{"compound": "trigonal Ca2Au6Sb", "space_group": "P-3m1", "method": "r²SCAN", "length of lattice vector a [Å]": 6.432, "c lattice constant [Å]": 5.473, "crystallographic density Dx [g/cm³]": 11.72, "average nearest-neighbor distance [Å]": 2.853, "shortest interatomic distance [Å]": 2.766}
{"compound": "tetragonal AgBiCr2O8", "space_group": "I-4", "system": "vanadium at the Cr position (site 1 of 2), 1/8 substitution", "method": "HSE", "remark": "doubtful: the run may have ended in a false, metastable or unconverged electronic or spin state", "calculated largest energy gap near the Fermi level [eV]": 2.232, "calculated E_LUMO − E_HOMO [eV]": 0.000, "maximum site-projected spin moment [μ_B]": 0.226}
{"compound": "4Hb-tantalum diselenide", "system": "Ni at the Ta position (site 2 of 2), 1/12 substitution", "method": "rVV10", "remark": "doubtful", "ΔE_sub [eV]": 2.5}
{"compound": "trigonal Hf3IrAu2Al3", "space_group": "P31m", "system": "neutral vacant Au site, 27-atom cell, μi = μi(pure element)", "method": "r²SCAN+SOC", "remark": "doubtful: it includes the strain energy of another functional's geometry", "energy of formation [eV]": 3.4}
{"compound": "(010) orthorhombic SrZn2Al5 surface", "space_group": "Immm", "system": "slab thickness = 11.0 Å", "method": "r²SCAN+SOC", "electron work function [eV]": 4.1}
{"compound": "tetragonal ScHfSb", "space_group": "P4/nmm", "system": "W at the Sc position, 1/8 substitution", "method": "BLYP", "remark": "doubtful: it includes the strain energy of another functional's geometry", "ΔE_sub [eV]": 2.9}
{"compound": "Si6Ge5Sn", "space_group": "Pm", "system": "B substituting for Si (site 4 of 6), 1 in 24", "method": "r²SCAN", "ΔE_sub [eV]": 0.8}
{"compound": "(100) tetragonal Sc4Ru3Fe surface", "space_group": "I4/mmm", "system": "slab thickness = 8.9 Å", "method": "GGA-PBEsol", "total magnetic moment per atom [μ_B/atom]": 0.3}
{"compound": "TaNb3Ir2Al6", "space_group": "P3m1", "method": "r²SCAN", "ΔEf [eV per atom]": -0.7}
{"compound": "(110) tetragonal Sc5SiS4 surface", "space_group": "I4/m", "system": "slab thickness = 5.8 Å", "method": "MACE-MPA-0 (machine-learned potential)", "surface formation energy [J/m^2]": 0.8}
{"compound": "(100) orthorhombic lanthanum diselenide surface", "space_group": "Immm", "system": "slab thickness = 8.6 Å", "method": "DFT-LDA", "remark": "doubtful: it includes the strain energy of another functional's geometry", "surface formation energy [J/m^2]": 0.8}
{"compound": "hexagonal LuMn6Sn6", "space_group": "P6/mmm", "method": "r²SCAN", "electronic density of states near the Fermi level (within about 0.4 eV) [states/eV per atom]": 0.655, "spin polarisation near the Fermi level [%]": -43.42, "maximum site-projected spin moment [μ_B]": 3.767, "experiment": "ordered moment = 2.15 μB (for Mn, roughly, at 2 K, by neutron diffraction)"}
{"compound": "(11-20) rhombohedral ordered AlP0.2Sb0.8 surface", "space_group": "R3m", "system": "slab thickness = 6.4 Å", "method": "HSE", "surface formation energy [J/m^2]": 0.6}
{"compound": "monoclinic ZrSnS2Te2", "space_group": "Pm", "system": "two-dimensional crystal, 1 monolayer", "method": "r²SCAN+D3(BJ)", "average nearest-neighbor distance [Å]": 2.666, "height difference Δz between the highest and lowest atoms [Å]": 3.272, "length of lattice vector a [Å]": 3.798, "cell length b [Å]": 6.859}
{"compound": "tetragonal Nb14VPt", "space_group": "P4/mmm", "system": "Ti at the Nb position (site 1 of 5), 1/28 substitution", "method": "r²SCAN", "ΔE_sub [eV]": 0.1}
{"compound": "cubic HfRu3C", "space_group": "Pm-3m", "system": "Sc at the Hf position, 1/8 substitution", "method": "GGA-PBEsol", "ΔE_sub [eV]": 0.2}